Simulation summary

Compound; Space group; System; Method; Volume [Å³ per atom]; experiment
Sr2CuO3; Immm; -1.2% biaxial strain in the (001) plane; HSE12; 14.2; unstrained Sr2CuO3 (Immm): volume = 14.54 Å³/atom (diffraction)
SbAsTe3; Cm; -; rVV10; 32.7; -
InCu3; Pm-3m; -; PET-MAD-S 1.6 (machine-learned potential); 13.8; -
ZnBe2Se3; Cc; -; HSE06; 18.9; -
PbMg3Zn2Se6; Cm; -; r2SCAN; 24.9; -
Nb4GeSiN2; P-6m2; -; r2SCAN; 13.9; -
Al2Ga5As4Sb3; R3m; -1% biaxial strain in the (10-10) plane; HISS; 24.7; -
Ba3CaFeRuO9; P3m1; -; r2SCAN; 13.6; -
BeO; P42/mnm; +4.5% uniaxial strain along [100]; r2SCAN+D3(BJ); 7.2; unstrained BeO (P42/mnm): volume = 6.97 Å³/atom (diffraction)
hexagonal close-packed Ti; -; -1.2% biaxial strain in the (10-10) plane; HSE06; 17.0; unstrained Ti (P63/mmc): volume = 17.66 Å³/atom (diffraction)
Zn2V2C; R-3m; -; PET-OMat-S (machine-learned potential); 12.8; -
Si4GePt3; R3; -; rMS-RPBEl; 16.7; -
Mo9VTi2; Immm; -; PBEsol; 15.0; -
AlGa2InP4; P-4m2; -0.5% biaxial strain in the (001) plane; optB86b-vdW; 21.7; -
Bi2AlIn; I-42d; -; r2SCAN+SOC; 35.5; -
ZrAgAl; P-6m2; +1.5% uniaxial strain along [0001]; LAK; 19.6; -